First-principles data

HISS gives Al4N3P [Pm] (-1.5% biaxial strain in the (001) plane) a volume of 12.0 Å³ per atom. r2SCAN+D3(BJ) gives Sr2TeBr2 [C2/m] a volume of 37.0 Å³ per atom. HSE03 gives Rh2Cu3 [R-3m] (+1% biaxial strain in the (0001) plane) a volume of 12.9 Å³ per atom. SevenNet-l3i5 (machine-learned potential) gives Pd6GeSi2 [P-6] a volume of 14.9 Å³ per atom. vdW-DF gives W3V [P4/mmm] a volume of 15.9 Å³ per atom. r2SCAN gives In2Ga4NP4As [P1] (+1% biaxial strain in the (100) plane) a volume of 20.8 Å³ per atom. r2SCAN predicts that Cu2HgSnSe3Te [Cm] has a volume of 26.0 Å³ per atom. r2SCAN+D3(BJ) predicts that Sn3Se4Te2 [P3m1] (at 2 GPa) has a volume of 26.6 Å³ per atom. HSE06 predicts that HfTaPt10 [C2/m] has a volume of 15.6 Å³ per atom. r2SCAN+SOC predicts that La2Ge2Se [R-3m] (at 8 GPa) has a volume of 23.6 Å³ per atom. PET-OMat-S (machine-learned potential) gives RbK2ScCl6 [R-3] a volume of 33.3 Å³ per atom. MS-PBEl predicts that In2Ga2Sb3As [P3m1] (+3% biaxial strain in the (0001) plane) has a volume of 32.4 Å³ per atom. PET-OMAD-S (machine-learned potential) gives tetra-auricupride (AuCu) a volume of 14.2 Å³ per atom. Experimentally, it has a volume of 14.39 Å³/atom (diffraction). HSE06 gives Zr4PtNi [P4/mmm] a volume of 19.2 Å³ per atom. HISS predicts that Ti3Sn [Cmcm] has a volume of 17.4 Å³ per atom. r2SCAN+rVV10 predicts that Sr4SeS3 [Cmmm] has a volume of 28.0 Å³ per atom. HSE06 predicts that BaPb3O4 [I4mm] has a volume of 22.7 Å³ per atom. vdW-DF-cx predicts that Ca3GeO [Imma] (+2.25% biaxial strain in the (001) plane) has a volume of 21.5 Å³ per atom. In experiments on unstrained Ca3GeO (Pm-3m), the volume is 21.14 Å³/atom (diffraction). WC gives Li4TiSnO6 [C2/m] a volume of 10.0 Å³ per atom. PBEsol predicts that MgCN2 [C2/m] has a volume of 10.8 Å³ per atom. MACE-MPA-0 (machine-learned potential) predicts that CaB2SiO6 [R-3] has a volume of 9.7 Å³ per atom. HSE06 gives Ta2VPt [P4/mmm] a volume of 16.0 Å³ per atom. HSE12 predicts that VRh3 [Pm-3m] (+0.75% uniaxial strain along [111]) has a volume of 13.2 Å³ per atom. When unstrained VRh3 (Pm-3m) is measured, the volume is 13.55 Å³/atom (diffraction). r2SCAN predicts that Ca2Ga2Al2Se7S [Pm] has a volume of 25.9 Å³ per atom. rVV10 gives W6B3C [Amm2] a volume of 11.9 Å³ per atom. OFR2 predicts that HfCrN [P4/nmm] has a volume of 11.6 Å³ per atom. OFR2 gives BaAgN2 [P4/mmm] a volume of 17.0 Å³ per atom. rVV10 predicts that MoVTe4 [P-6m2] (-4.5% uniaxial strain along [1-100]) has a volume of 26.1 Å³ per atom. PBEsol predicts that ScCuTe2 [P-421m] has a volume of 23.8 Å³ per atom. r2SCAN predicts that Zn4SSeTe2 [Pmm2] has a volume of 20.6 Å³ per atom. PET-OMat-S (machine-learned potential) gives PtCu2 [Cmcm] a volume of 13.2 Å³ per atom. PBEsol gives Cd2Ag3 [Immm] a volume of 17.8 Å³ per atom.